{"formula": "NiFe", "sg": "Fmmm", "case": "-1% uniaxial strain along [100]", "measured": "unstrained NiFe (P4/mmm): volume 11.49 Å³/atom (diffraction)", "xc": "SevenNet-0 (machine-learned potential)", "average volume per atom [Å³/atom]": 11.2}
{"formula": "Bi2Te2S", "sg": "No. 160", "measured": "Bi2Te2S (R-3m): volume 32.29 Å³/atom (diffraction)", "xc": "PBE+D3(BJ)", "average volume per atom [Å³/atom]": 30.5}
{"formula": "orthorhombic CaTiO3", "case": "uniaxial strain ∥ [001]: -0.5%", "measured": "unstrained CaTiO3 (Pnma): volume 11.18 Å³/atom (298 K, diffraction)", "xc": "PET-MAD-S 1.6 (machine-learned potential)", "average volume per atom [Å³/atom]": 11.1}
{"formula": "Hf2NbN3", "sg": "P-3m1", "xc": "GGA-PBE", "average volume per atom [Å³/atom]": 11.4}
{"formula": "CdZn2In2O6", "sg": "R3m", "xc": "GGA-PBEsol", "average volume per atom [Å³/atom]": 13.5}
{"formula": "CaZn2P2", "sg": "No. 164", "measured": "volume 19.31 Å³/atom (diffraction)", "xc": "GGA-PBEsol", "average volume per atom [Å³/atom]": 18.5}
{"formula": "SrZn2Sb2", "sg": "No. 164", "case": "uniaxial strain ∥ [11-20]: -1.5%", "measured": "unstrained SrZn2Sb2 (P-3m1): volume 27.06 Å³/atom (diffraction)", "xc": "SevenNet-l3i5 (machine-learned potential)", "average volume per atom [Å³/atom]": 27.8}
{"formula": "In3GaP4", "sg": "No. 47", "xc": "PET-MAD-S 1.6 (machine-learned potential)", "average volume per atom [Å³/atom]": 20.3}